When orthorhombic KHg2(SO3)Cl3 (Cmc21) is calculated with r2SCAN+rVV10, the cell volume per atom is 21.1 Å3/atom.
When a statistically disordered mixed crystal of Sc0.75V0.25N (Fm-3m) is calculated with r²SCAN, the cell volume per atom is 10.7 Å3/atom.
We ran r2SCAN+rVV10 on cubic KPu3Br8 (Pm-3m) and found that its cell volume per atom is 31.9 Å3/atom.
When a random alloy of Cu1.5Ag1.5AsS4 (Pmn21) is calculated with r²SCAN, the cell volume per atom is 20.2 Å3/atom.
We ran r²SCAN on YBiO4 (C2/c) and found that its cell volume per atom is 13.2 Å3/atom.
When Ag3SeI (P21) is calculated with r2SCAN+rVV10, the cell volume per atom is 24.4 Å3/atom.
We ran r²SCAN on a statistically disordered mixed crystal of Nb0.5Ti1.5AlC (P63/mmc) and found that its cell volume per atom is 14.0 Å3/atom.
When a statistically disordered mixed crystal of Bi2Te2Se0.6S0.4 (R-3m) is calculated with r2SCAN+rVV10, the cell volume per atom is 32.5 Å3/atom.
We ran r²SCAN on trigonal Sr5Ta4O15 (P-3c1) and found that its cell volume per atom is 13.3 Å3/atom.
We ran r2SCAN+rVV10 on a statistically disordered mixed crystal of Cd0.875V0.125S (P63mc) and found that its cell volume per atom is 24.5 Å3/atom.
When enargite-type copper selenophosphate is calculated with r²SCAN, the cell volume per atom is 20.4 Å3/atom. Experimentally, it has a volume of 20.45 Å³/atom (diffraction).
We ran r²SCAN on tetragonal lanthanum aluminum oxide (I4/mcm) and found that its cell volume per atom is 10.9 Å3/atom. In the lab, LaAlO3 (Pm-3m) shows a volume of 11.11 Å³/atom (diffraction).
When a statistically disordered mixed crystal of YMgAl0.238In0.762 (P-62m) is calculated with r²SCAN, the cell volume per atom is 25.0 Å3/atom.
We ran r2SCAN+rVV10 on a statistically disordered mixed crystal of Nb3Te3Se (P63/m) and found that its cell volume per atom is 25.0 Å3/atom.
We ran r²SCAN on tetragonal Ti4TaC4 (I4/m) and found that its cell volume per atom is 11.4 Å3/atom.
We ran r²SCAN on a statistically disordered mixed crystal of TiO1.938Se0.062 (Pbca) and found that its cell volume per atom is 11.1 Å3/atom.
When a statistically disordered mixed crystal of Ag0.75Cu1.25CdGeS4 (Pmn21) is calculated with r²SCAN, the cell volume per atom is 20.9 Å3/atom.
We ran r²SCAN on a statistically disordered mixed crystal of ScRu1.5Mn0.5 (P63/mmc) and found that its cell volume per atom is 16.1 Å3/atom.
When a random alloy of Hf0.741Ti0.259Se2 (P-3m1) is calculated with r2SCAN+rVV10, the cell volume per atom is 24.4 Å3/atom.
We ran r2SCAN+rVV10 on orthorhombic Ba2AsSe3Br (Pnma) and found that its cell volume per atom is 31.1 Å3/atom.
We ran r²SCAN on monoclinic ScGaO3 (C2/c) and found that its cell volume per atom is 11.8 Å3/atom.
We ran r²SCAN on Cu2InAlSe4 (I-4) and found that its cell volume per atom is 23.1 Å3/atom.
When tetradymite-type Bi2Te2Se (R-3m) is calculated with r2SCAN+rVV10, the cell volume per atom is 33.1 Å3/atom.
When a statistically disordered mixed crystal of Ge0.75Zn0.25Se (Pnma) is calculated with r2SCAN+rVV10, the cell volume per atom is 24.6 Å3/atom.